At the DFT (LDA) level, ordered Ge0.25Si0.75 in #156 ((10-10) plane strained biaxially by -2%) shows an E(ε) − E(0) of 11.31 meV per atom and a mean in-plane normal stress in the tension-positive convention of -4.413 GPa. At the MACE-MPA-0 (machine-learned potential) level, Ni3ISn2N in R3m shows a cell volume per atom of 17.4 Å3/atom. At the DFT-PBEsol level, ordered W0.5Mo0.5Si2 in #3 ((001) plane strained biaxially by -1%) shows a cell volume per atom of 13.1 Å3/atom. At the hybrid DFT (HSE06) level, SnSi7 in Pmm2 (at 2 GPa) (remark: doubtful: the step to a band edge, which was taken from another method's bands, may not hold here) shows a calculated Eg of 0.77 eV. According to DFT-PBEsol, HfSiO4 in #69 has a calculated Eg of 4.30 eV. In experiments on HfSiO4 (amorphous), the band gap is 6.0 eV. According to DFT-PBEsol, AgGaOS in P3m1 has a unit-cell parameter a of 3.350 angstrom, a unit cell dimension c of 6.692 angstrom, a density ρ of 5.761 g/cm^3 and an average nearest-neighbor distance of 2.147 angstrom. At the PET-OMat-S (machine-learned potential) level, B2 MnHg shows a formation energy of 0.31 eV per atom. Experiment gives it a formation enthalpy of -1 kcal/mol. According to DFT-PBE, Ga4Mn in #229 ((001) plane strained biaxially by +1.2%) (remark: doubtful) has a D(E) averaged from about 0.4 eV below to about 0.4 eV above EF of 0.300 states/eV per atom. According to DFT-PBEsol, FeAs2 in Pnnm has a unit-cell parameter a of 5.244 angstrom, a unit cell dimension b of 5.906 angstrom, a unit cell dimension c of 2.841 angstrom, a density ρ of 7.765 g/cm^3 and an average nearest-neighbor distance of 2.327 angstrom. Experimentally, it has a = 5.268, b = 5.963, c = 2.901 Å (diffraction, on the paper's own axes) and a density of 7.4 g/cm³ (loellingite). At the LDA (VWN) level, InAgClBr in #38 shows a conduction-band effective mass of 0.41 mₑ. At the HSE06@PBE level, InBP2 in P-4m2 shows a calculated Eg (direct) of 1.165 eV. At the PBE+D3(BJ) level, Pt3SSe5 in #156 ((0001) plane strained biaxially by +3%) shows a D(E) averaged from about 0.2 eV below to about 0.2 eV above EF of 0.225 states/eV per atom, an E(ε) − E(0) of 19.76 meV per atom and a mean in-plane normal stress in the tension-positive convention of 5.566 GPa.